Formula; Space group; System; Method; Remark; Result; expt.
trigonal VTaCSe2; #156; +0.75% biaxial strain parallel to (11-20); rVV10; -; "electronic density of states near the Fermi level (within about 0.2 eV) 0.250 states/eV per atom; ΔE vs. the undeformed cell 0.942 meV per atom; mean in-plane stress (negative in compression) 1.185 GPa"; -
MgCN2; R-3m; -; DD-r2SCANH; -; calculated VBM–CBM gap 6.5 eV; -
monoclinic NiSiS3; #12; -; rVV10; -; formation energy -0.6 eV atom⁻¹; -
tetragonal Sc2RuPt; #123; +3% biaxial strain parallel to (100); DFT-r2SCAN; without LO-TO splitting; top zone-centre optical mode 305 cm-1; -
rhombohedral InGaN2; #166; +0.8% biaxial strain parallel to (10-10); GFN1-xTB (tight binding); -; "ΔE vs. the undeformed cell 1.025 meV per atom; mean in-plane stress (negative in compression) 1.631 GPa"; -
orthorhombic MgCu2SiS4; #31; +1% biaxial strain parallel to (001); DFT (LDA); -; calculated VBM–CBM gap 1.6 eV; unstrained MgCu2SiS4 (Pmn21): band gap 3.2 eV (powder, UV/Vis/NIR diffuse reflectance)
InAlPSb; Pmm2; -2% biaxial strain in the (001) plane; DFT-r2SCAN; -; calculated minimum vertical band gap 0.581 eV; -
BaPdBi2O6; R3; -; SevenNet-l3i5 (machine-learned potential); -; volume 17 Å³/atom; -
FeMn4; I4/m; on the lattice of FeNi4; SevenNet-0 (machine-learned potential); without LO-TO splitting; top zone-centre optical mode 257 cm-1; -
L12 Pd3Ag; -; -2.25% biaxial strain parallel to (001); DFT-HSE06; -; calculated VBM–CBM gap 0.0 eV; -
W2MoSnC4; P3m1; -; PBEsol+DMFT; -; calculated VBM–CBM gap 0.0 eV; -
cubic MgZrRu4; #216; +2% biaxial strain parallel to (001); DFT-HSE06; -; calculated VBM–CBM gap 0.0 eV; -
cubic MgRuPdIn; #216; -1.6% biaxial strain parallel to (111); DFT-r2SCAN; -; calculated VBM–CBM gap 0.0 eV; -
monoclinic CaZrGeO5; #15; -; DFT-PBEsol; -; highest Gamma-point phonon wavenumber of the calculated cell 837.6 cm-1; -
tetragonal Cs2GeCl5Br; #107; -; HISS; -; elastic-constant Debye temperature TD 130.2 K; -
ZrHf3N4; I4/mmm; on the lattice of ZrTi3N4; DFT (LDA); -; electronic density of states near the Fermi level (within about 0.2 eV) 0.260 states/eV per atom; -